DFT results

## InGaAlSb3 (Imm2), (100) surface, 6.6 Å film
PBE+D3 results
remark: doubtful
E_vac − E_F: 4.48 eV

## intermetallic Fe₂CoPt (001) (Cmcm), 4.1 Å thick film
WC results
E_vac − E_F: 4.75 eV

## intermetallic Fe₂Co₅ (100) (C2/m), 11.8 Å thick film
r2SCAN meta-GGA results
E_vac − E_F: 4.12 eV

## MnP-type IrSi (100), 5.6 Å thick film
r2SCAN meta-GGA results
E_vac − E_F: 5.23 eV
measured: IrSi (Pnma): work function = 5.08 eV (photoemission in UHV)

## tantalum tin sulfide (TaSnS₄) (P2/m), free-standing 2D crystal, 1 monolayer
DFT-LDA results
E_vac − E_F: 5.81 eV

## orthorhombic Sr₂Si (010) (Pnma), 7.7 Å thick film
DFT (PBEsol) results
E_vac − E_F: 2.75 eV

## intermetallic NiFe (100) (Pmmn), 3.8 Å thick film
DFT-LDA results
E_vac − E_F: 4.20 eV

## PtPd2 (I4/mmm), (001) surface, 11.9 Å film
DFT (PBE) results
E_vac − E_F: 5.06 eV